NiAs-type PtSn, (0001) in-plane biaxial strain of +1.5%
functional: PET-OMat-S (machine-learned potential)
remark: without LO-TO splitting
maximum zone-center phonon frequency (no LO-TO splitting): 185 cm-1

Bi2SnTe (I-42d)
functional: PBEsol
remark: without LO-TO splitting
maximum zone-center phonon frequency (no LO-TO splitting): 126 cm-1

IrGa (P63/mmc)
functional: HSE06
remark: without LO-TO splitting
maximum zone-center phonon frequency (no LO-TO splitting): 331 cm-1

Ti2VSi2 (P4/mbm), -0.5% [110] uniaxial strain
functional: PBEsol
remark: without LO-TO splitting
maximum zone-center phonon frequency (no LO-TO splitting): 490 cm-1

CaMg5Se6 (C2/m), +0.5% biaxial strain in the (100) plane
functional: r2SCAN
remark: without LO-TO splitting
maximum zone-center phonon frequency (no LO-TO splitting): 316 cm-1

hafnia (HfO2) (P42/nmc), pressurized to 5 GPa
functional: r2SCAN
remark: without LO-TO splitting
maximum zone-center phonon frequency (no LO-TO splitting): 702 cm-1
lab value: HfO2 (P21/c) at ambient pressure: highest zone-centre phonon = 773 cm⁻¹ (Raman scattering)

thallium(I) fluoride (TlF) (P4/nmm), pressurized to 0.5 GPa
functional: r2SCAN+rVV10
remark: without LO-TO splitting
maximum zone-center phonon frequency (no LO-TO splitting): 233 cm-1

SiGe4C (P3m1), at 4.5 GPa
functional: GFN1-xTB (tight binding)
remark: without LO-TO splitting
maximum zone-center phonon frequency (no LO-TO splitting): 552 cm-1